Ni₂AgSn (Fm3̄m), uniaxially strained by +1.5% along [111] by DFT-PBEsol => DOS within ~0.2 eV of EF 0.554 states/eV per atom, average Fermi velocity 6.242 10⁵ m/s, strain-induced change in total energy 1.857 meV atom⁻¹, uniaxial stress (tension positive) 2.779 GPa
MoHf3N4 (R-3m), at 1.5 GPa by DFT-r2SCAN => DOS within ~0.2 eV of EF 0.399 states/eV per atom
ZrW₃Si₈ (Cm) by DFT-PBEsol => average volume per atom 14 Å³ per atom
KTaO₃ (Pnma) by DFT (LDA) => theoretical smallest direct gap 1.692 eV [observed: KTaO3 (Pm-3m): smallest direct gap = 4.15 eV (295 K, spectroscopic ellipsometry)]